Computed values

HSE06@PBE gives BiSb3Se2Te4 in Cm (+1.6% biaxial strain in the (001) plane, other dimensions held) (remark: doubtful: the step to a band edge, which was taken from another method's bands, may not hold here) a theoretical band gap of 0.2 eV.
HSE06@PBE predicts that MgCd3Zn2S6 in P3m1 has a theoretical band gap of 2.4 eV.
GGA-PBEsol gives Zr3TiO8 in I-42m (+1.5% biaxial strain in the (001) plane) a theoretical band gap of 3.2 eV.
HSEsol gives monoclinic ZrO2 in P2_1/c a theoretical band gap of 5.1 eV. As measured, ZrO2 (P21/c) has a band gap of 5.5 eV.
GGA-PBE predicts that alpha-Ge3N4 has a theoretical band gap of 2.2 eV.
GGA-PBE gives zinc-blende GaAs in F-43m a theoretical band gap of 0.1 eV. In the lab, it shows a band gap of 1.43 eV (bulk).
PBE0 predicts that HfZrSi2Se8 in I-4m2 has a theoretical band gap of 2.2 eV.
LDA predicts that HgPb in R-3m (on the lattice of HgIn) has a theoretical band gap of 0.0 eV.